1. LaGaZn (C2/m), in the LaGaAl lattice: r2SCAN meta-GGA resistivity ρ at 300 K 73.7 μΩ cm
2. Au<sub>5</sub>InP (P4/mmm): PET-OMat-S (machine-learned potential) elastic stiffness c44 10.41 GPa, ν<sub>H</sub> 0.450, polycrystalline longitudinal sound velocity 2.876 km/s, transverse acoustic velocity v<sub>T</sub> in polycrystalline form 0.870 km/s, θ<sub>D</sub>^el 110.8 K
3. Hf<sub>3</sub>ZrSn<sub>2</sub>C<sub>2</sub> (P3m1): HSE06 hybrid DFT density of states N(E) averaged over approximately E<sub>F</sub> ± 0.2 eV 0.282 states/eV per atom
4. Pt<sub>4</sub>SiP (R-3m): PET-OMat-S (machine-learned potential) (remark: doubtful: the cell is unstable against strain in DFT) elastic stiffness c11 221.1 GPa, elastic stiffness c12 192.6 GPa, elastic stiffness c13 164.5 GPa, elastic stiffness c33 253.1 GPa, elastic stiffness c44 -16.33 GPa
5. Ba<sub>3</sub>ZnN<sub>2</sub>O (P4/mmm): LAK computed band gap E<sub>g</sub> 0.73 eV
6. Zn<sub>4</sub>Al<sub>3</sub>GaAs<sub>4</sub>O<sub>4</sub> (P1): MACE-MPA-0 (machine-learned potential) formation enthalpy -0.99 eV atom⁻¹
7. cubic zinc sulfide: PBEsol+U+D3(BJ)-ATM computed band gap E<sub>g</sub> 2.38 eV; vs measured: band gap = 3.6 eV (sphalerite, at Γ)
8. La<sub>2</sub>NiZn (Amm2), +3% biaxial (001) strain at constant perpendicular cell length: AM05 density of states N(E) averaged over approximately E<sub>F</sub> ± 0.2 eV 1.056 states/eV per atom, average band velocity magnitude at E<sub>F</sub> 2.293 10⁵ m/s, total energy per atom referenced to zero strain 13.42 meV/atom, mean in-plane stress (negative in compression) 3.017 GPa
9. glaserite-type K<sub>3</sub>ScV<sub>2</sub>O<sub>8</sub>: HSE06 hybrid DFT a-axis lattice constant 5.765 Å, c-axis length 7.493 Å, theoretical density 3.019 g/cm³, average nearest-neighbor distance ⟨d<sub>NN</sub>⟩ 1.943 Å; vs measured: a = 5.764, c = 7.475 Å (293 K, diffraction)
10. RuNi<sub>8</sub> (I4/mmm): HSE06 hybrid DFT computed band gap E<sub>g</sub> 0.00 eV
11. SrMgZn<sub>5</sub> (I-4m2), in the SrMgAu<sub>5</sub> lattice: DFT-LDA density of states N(E) averaged over approximately E<sub>F</sub> ± 0.2 eV 0.356 states/eV per atom
12. KLi<sub>2</sub>Sb (R3m): PET-OMat-S+D3(BJ) (machine-learned potential) incompressibility 19 GPa
13. MgCdSn<sub>2</sub>P<sub>4</sub> (I-4): DFT (PBEsol) incompressibility 63 GPa
14. CuCNTe (R3m): TASK directionally averaged hole effective mass (harmonic mean) 0.374 m0
15. SrNbNO<sub>2</sub> (P4mm): HSE06 hybrid DFT computed band gap E<sub>g</sub> 2.93 eV; vs measured: SrNbNO2 (alloy, I4/mcm): band gap = 1.9 eV (optical absorption edge)
16. SrRuRhSi2 (I-4m2): r2SCAN meta-GGA atomic volume 18.1 A^3/atom
17. SrIn<sub>2</sub>P<sub>2</sub> (R-3m): DFT (PBEsol) atomic volume 25.7 A^3/atom; vs measured: SrIn2P2 (P63/mmc): volume = 25.86 Å³/atom (90 K, diffraction)
18. TaPd2 (Immm), -2.25% uniaxial strain along [001], other dimensions held: HSE06 hybrid DFT lowest ω<sub>opt</sub>(Γ) (< 0 if imaginary) 126.2 cm-1
19. W3Mo (Ama2): SevenNet-l3i5 (machine-learned potential) formation enthalpy -0.01 eV atom⁻¹
20. Y<sub>2</sub>OS<sub>2</sub> (Ibam): SevenNet-0 (machine-learned potential) incompressibility 87 GPa
21. Cu<sub>5</sub>Ga (Cmmm): DFT (PBEsol) θ<sub>D</sub>^el 340.3 K
22. CaPtAgGe<sub>2</sub> (F222), in the SrPtAgGe<sub>2</sub> lattice: DFT (PBEsol) density of states N(E) averaged over approximately E<sub>F</sub> ± 0.2 eV 0.469 states/eV per atom
23. LiZn<sub>2</sub>GaS<sub>4</sub> (I-42m): HSE06 hybrid DFT formation enthalpy -1.07 eV atom⁻¹
24. Pd<sub>2</sub>AuCu (P4/mmm): MACE-MPA-0 (machine-learned potential) incompressibility 143 GPa
25. Pt<sub>2</sub>AgZn (P4/mmm), external pressure of 6 GPa: AM05 (remark: without LO-TO splitting) highest-frequency Γ mode without LO–TO splitting 237 cm-1
26. Au3Cu (Pm-3m), +2% biaxial strain in the (110) plane, other dimensions held: PET-MAD-S 1.6 (machine-learned potential) total energy per atom referenced to zero strain 9.889 meV/atom, mean in-plane stress (negative in compression) 4.725 GPa
27. NbCo2 (Immm): DFT (PBEsol) (remark: without LO-TO splitting) highest-frequency Γ mode without LO–TO splitting 237 cm-1
28. MAX-phase niobium gallium carbide, biaxial ε<sub>∥</sub> = +0.75%, (0001) plane: HSE06 hybrid DFT density of states N(E) averaged over approximately E<sub>F</sub> ± 0.2 eV 0.351 states/eV per atom, total energy per atom referenced to zero strain 1.608 meV/atom, mean in-plane stress (negative in compression) 1.838 GPa
29. magnesium pyroarsenate (C2/m), external pressure of 15 GPa: LDA+U atomic volume 10.4 A^3/atom; vs measured: Mg2As2O7 (C2/m) at ambient pressure: volume = 11.77 Å³/atom (diffraction)
30. MnHgCl<sub>2</sub> (C2/m), biaxial ε<sub>∥</sub> = +1.6%, (010) plane: DFT (PBEsol) (remark: doubtful) c-axis length 9.680 Å
31. SnPtSe4 (Imma): r2SCAN meta-GGA a-axis lattice constant 7.503 Å, lattice constant b 7.698 Å, c-axis length 10.63 Å, theoretical density 6.815 g/cm³, average nearest-neighbor distance ⟨d<sub>NN</sub>⟩ 2.555 Å
32. Au2HgCl2Br2 (C2): r2SCAN meta-GGA computed band gap E<sub>g</sub> 1.67 eV